We ran optB88-vdW on TiSi₃O₈ (P3m1) ((10-10) plane strained biaxially by +4.5%, remaining dimensions unchanged) and found that its directionally averaged hole effective mass (harmonic mean) is 1.507 m₀.
We ran PBE on LiGaO₂ (Pna2₁) and found that its electron effective mass is 0.40 m₀.
We ran vdW-DF-cx on PdSe2 (Pa-3) (+3% biaxial strain in the (001) plane) and found that its mean density of states in a window of roughly ±0.4 eV centred on E_F is 0.554 states/eV per atom.
We ran PBE on CdAlGaS₄ (I-4) ((110) plane strained biaxially by -3%, remaining dimensions unchanged) and found that its directionally averaged hole effective mass (harmonic mean) is 0.470 m₀.
When ScIn₃O₆ (R3) (biaxial ε_∥ = +1.5%, (0001) plane) is calculated with PBEsol, the length of lattice vector a is 5.546 Å, the lattice parameter c is 14.28 Å, the mass per unit volume is 6.359 g/cc, the mean NN distance is 2.120 Å, the minimum distance from In to its nearest neighbors is 2.143 Å and the longest In bond length in the first coordination shell is 2.284 Å.
When TaVO₅ (P2₁/m) (biaxial ε_∥ = +1.5%, (010) plane) is calculated with r2SCAN, the longest Ta bond length in the first coordination shell is 2.281 Å and the perpendicular strain ε_⊥ along the (010) normal is -1.100 %.
We ran PBE on SbGa₃P₃As (Cm) and found that its cell volume per atom is 23.0 Å^3/atom.
When Sc₂GaY₂N₅ (I4/mmm) is calculated with LAK, the calculated lowest direct band-gap energy E_dir is 0.940 eV.
We ran EAM (force field) on PdPt₃ (R-3m) and found that its Hill-averaged shear modulus G_H is 63.44 GPa, its Young's modulus (Voigt–Reuss–Hill average) is 176.6 GPa, its single-crystal elastic constant C11 is 373.8 GPa, its single-crystal elastic constant C12 is 233.7 GPa, its single-crystal elastic constant C13 is 218.5 GPa and its single-crystal elastic constant C33 is 366.9 GPa.
When rock-salt SnSb (Fm-3m) (+1% uniaxial strain along [001], other dimensions held) is calculated with PBEsol (remark: without LO-TO splitting), the highest Γ-point phonon frequency is 90 cm-1.
We ran r2SCAN on ordered GaP₀.₅As₀.₅ (Pmn2₁) and found that its calculated bandgap is 1.69 eV. As measured, GaP0.5As0.5 (alloy, F-43m) has a band gap of 2.0 eV (300 K).
When CaZrPd₄Bi₂ (R-3m) (under an applied pressure of 2 GPa) is calculated with vdW-DF-cx, the mean density of states in a window of roughly ±0.2 eV centred on E_F is 0.248 states/eV per atom.
When Ni₃AgCuIn (P-6m2) (under an applied pressure of 2.5 GPa) is calculated with PBEsol, the relative volume change is -1.508 %.
We ran PET-MAD-S 1.6+D3(BJ) (machine-learned potential) on ordered In₀.₅Ga₀.₅S (Pm) and found that its formation energy from the elements is -0.79 eV per atom.
We ran PBEsol on Rb₂Ag₂Ti₂PN₃ (Fmm2) and found that its electron effective mass is 0.51 m₀.
When Ge₃C (P3m1) (biaxial ε_∥ = -1.2%, (10-10) plane) is calculated with RPBE, the mean density of states in a window of roughly ±0.2 eV centred on E_F is 0.096 states/eV per atom.
We ran r2SCAN on Al2PBi (R3m) (remark: doubtful: so small a gap may close between the k-points) and found that its calculated bandgap is 0.07 eV.
When Zr2WMoN4 (Cm) (-0.5% biaxial strain in the (001) plane) is calculated with PET-OMAD-S (machine-learned potential), the cell volume per atom is 10.9 Å^3/atom.
We ran PBE on SrPbTe₂ (R-3m) and found that its mass per unit volume is 6.179 g/cc, its mean NN distance is 3.321 Å, its length of lattice vector a is 4.706 Å, its lattice parameter c is 23.12 Å and its mean distance d_avg of the 6 nearest atoms from the Sr site is 3.352 Å.
We ran PBEsol on zinc-blende BeSe (F-43m) (-2% uniaxial strain along [110]) and found that its lowest zone-center optical phonon frequency (negative if imaginary) is 510.6 cm-1, its direction-averaged optical dielectric constant is 6.141 and its long-wavelength refractive index n_∞ averaged over polarisation directions is 2.478. As measured, unstrained BeSe (F-43m) has an electronic permittivity of 6.1.
When HfWV₂Si₄ (Pm) is calculated with PET-OMat-S (machine-learned potential), the formation energy from the elements is -0.37 eV per atom.
We ran spline MEAM (force field) on Ti (P6/mmm) and found that its E − E_bcc is -116.0 meV atom⁻¹.
When ordered Sn₀.₅Si₀.₅O₂ (C2) is calculated with PBE, the electron effective mass is 0.67 m₀.
We ran PBEsol on ordered Hf₀.₅Ti₀.₅O₂ (P2₁/c) and found that its electron effective mass is 1.03 m₀.